DFT results

NbMo3C2N2 (P3m1), +1.2% biaxial strain in the (0001) plane
functional: PET-MAD-S 1.6 (machine-learned potential)
mean atomic volume: 10.7 Å^3/atom

Ga3As2Sb (Imm2, #44), -1% biaxial strain in the (100) plane
functional: HSE06@PBE
computed energy gap: 0.90 eV

InGa2N3 (C222, #21)
functional: RPBE
remark: doubtful: it includes the strain energy of another functional's geometry
total energy with respect to the I-4m2-ordered phase: 1.461 meV per atom

GeSi2O6 (C2), +1.2% uniaxial strain along [100]
functional: PBE
computed minimum vertical band gap: 4.718 eV

Cd2Sb2O7 (Fd-3m), +2% uniaxial strain along [001]
functional: PET-OMAD-S (machine-learned potential)
energy relative to the unstrained structure: 2.955 meV per atom
axial stress under uniaxial loading (tensile positive): 3.864 GPa

copper(I) bromide-IV, +1.5% biaxial strain in the (001) plane
functional: PBE+D3(BJ)
remark: doubtful: the cell may not be fully relaxed
c: 5.672 angstrom
density: 5.657 g/cm3
average nearest-neighbor distance ⟨d_NN⟩: 2.509 angstrom
shortest Cu–X distance (X in the first shell): 2.509 angstrom
(001) out-of-plane strain: -1.196 %
lab value: unstrained CuBr (γ, F-43m): density = 5.132 g/cm³ (289 K, pycnometry)

PtPdAu2 (P2/m, #10), -1.5% uniaxial strain along [100]
functional: PBEsol
length of lattice vector a: 4.803 angstrom
b lattice parameter: 2.837 angstrom
c: 13.86 angstrom
density: 18.34 g/cm3
average nearest-neighbor distance ⟨d_NN⟩: 2.787 angstrom
shortest Pd–X distance (X in the first shell): 2.787 angstrom

Hf2N2O (I4/mmm)
functional: PBEsol
VRH shear modulus G: 43.68 GPa
VRH Young's modulus: 120.7 GPa

TaAsCl (P-3m1, #164)
functional: PBE
remark: doubtful: it includes the strain energy of another functional's geometry
formation enthalpy: -0.42 eV/atom

SrAl2HfO6 (P4/mmm, #123)
functional: TPSS
harmonic mean of the directional hole effective masses: 1.770 mₑ

L12 NbZn3
functional: PBEsol
mean atomic volume: 14.6 Å^3/atom
lab value: volume = 15.22 Å³/atom (diffraction)

δ-Ni5Ga3, -1% uniaxial strain along [001]
functional: PBEsol
average DOS within approximately ±0.2 eV of the Fermi level: 0.453 states/eV per atom
energy relative to the unstrained structure: 0.489 meV per atom
axial stress under uniaxial loading (tensile positive): -1.471 GPa

LiAg2Tl (I4/mmm, #139), on the lattice of LiPd2Tl
functional: WC
average DOS within approximately ±0.2 eV of the Fermi level: 0.268 states/eV per atom
average v_F: 12.38 10⁵ m/s

AgCuAs2S2 (Pmn21, #31), -1.5% uniaxial strain along [100]
functional: PBE+D3
average DOS within approximately ±0.4 eV of the Fermi level: 0.083 states/eV per atom
energy relative to the unstrained structure: 0.905 meV per atom
axial stress under uniaxial loading (tensile positive): -0.928 GPa

Cu3CSe (Pmmm), +1.5% uniaxial strain along [100], other dimensions held
functional: PBE
average DOS within approximately ±0.2 eV of the Fermi level: 0.810 states/eV per atom
energy relative to the unstrained structure: 1.149 meV per atom
axial stress under uniaxial loading (tensile positive): 1.623 GPa

In6GaAs7 (R3m), +1% biaxial strain in the (0001) plane
functional: PBE
energy relative to the unstrained structure: 1.796 meV per atom
average in-plane stress (σ_xx + σ_yy)/2 (tensile > 0): 1.008 GPa

Al5InSb6 (P31m), -1% biaxial strain in the (0001) plane
functional: PET-OMat-S (machine-learned potential)
energy relative to the unstrained structure: 2.029 meV per atom
average in-plane stress (σ_xx + σ_yy)/2 (tensile > 0): -1.042 GPa

Nb2CO2, 2D slab
functional: PBE
average DOS within approximately ±0.2 eV of the Fermi level: 0.203 states/eV per atom

rhombohedral potassium niobate, at 6 GPa
functional: PBEsol
lowest optical-branch frequency at the BZ center (negative for an imaginary mode): 149.0 cm^-1
average high-frequency dielectric constant: 5.836
directionally averaged long-wavelength refractive index: 2.416
optical birefringence (extraordinary minus ordinary): -0.054
lab value: KNbO3 (Amm2) at ambient pressure: electronic permittivity = 4.69, refractive index = 2.33 (at 633 nm); KNbO3 (orthorhombic, Amm2) at ambient pressure: size of the birefringence = 0.1789 (single crystal, at 532 nm)

2H-SnS2 (P-3m1), -2.4% biaxial strain in the (0001) plane
functional: HSE06
computed minimum vertical band gap: 2.686 eV
lab value: unstrained SnS2 (CdI2 type, P-3m1): smallest direct gap = 2.88 eV (single crystal, forbidden direct transitions, optical absorption)

ordered YIn0.5Al0.5N2 (P3m1, #156)
functional: PET-OMat-S (machine-learned potential)
remark: without LO-TO splitting
ω_max(Γ): 726 cm^-1

PbCdTe2 (C2/m, #12), -1% biaxial strain in the (001) plane
functional: PBEsol
energy relative to the unstrained structure: 1.544 meV per atom
average in-plane stress (σ_xx + σ_yy)/2 (tensile > 0): -0.788 GPa

ordered AlTe0.5Se0.5 (R3m, #160)
functional: mBJ
electron band mass: 0.41 mₑ

ordered Ba0.5Sr0.5Zr0.5Ti0.5O3 (Pmmm, #47)
functional: PBE
computed minimum vertical band gap: 2.359 eV

InGaS3 (C2/m, #12), +2% biaxial strain in the (100) plane
functional: PBE
length of lattice vector a: 16.33 angstrom
b lattice parameter: 3.874 angstrom
c: 7.365 angstrom
density: 4.097 g/cm3
average nearest-neighbor distance ⟨d_NN⟩: 2.375 angstrom
shortest Ga–X distance (X in the first shell): 2.300 angstrom

ordered Sc0.75In0.25N (I4/mmm, #139), -1% biaxial strain in the (001) plane
functional: PBEsol
(001) out-of-plane strain: 0.701 %

face-centered cubic nickel, -0.5% biaxial strain in the (111) plane
functional: PBE
mean atomic volume: 11.0 Å^3/atom
lab value: unstrained Ni (Fm-3m): volume = 10.94 Å³/atom (293 K, diffraction)

HfGeSi2O8 (P3m1), at 4.5 GPa
functional: r2SCAN
mean atomic volume: 20.0 Å^3/atom

HfAuAl (F-43m)
functional: PET-OMat-S (machine-learned potential)
VRH shear modulus G: 49.49 GPa
VRH Young's modulus: 131.6 GPa
elastic modulus C11: 183.0 GPa
elastic modulus C12: 100.8 GPa
elastic modulus C44: 56.01 GPa
Poisson's ratio (Voigt–Reuss–Hill average): 0.329

CdI2 (R-3m)
functional: LDA
average high-frequency dielectric constant: 5.573
directionally averaged long-wavelength refractive index: 2.361
optical birefringence (extraordinary minus ordinary): -0.196
lab value: CdI2 (phase not stated): electronic permittivity = 4.6 (in the basal plane, infrared reflectivity), refractive index = 2.7 (at 600 nm), size of the birefringence = 0.2 (single crystal, at 650 nm, approximate, uniaxial negative)

MnFe2Ni9 (Cmmm, #65), +1.6% biaxial strain in the (001) plane, other dimensions held
functional: BLYP
magnetic moment per atom: 1.23 μB/atom

half-Heusler MnPtSn (F-43m), -2% biaxial strain in the (111) plane
functional: PBE
computed energy gap: 0.00 eV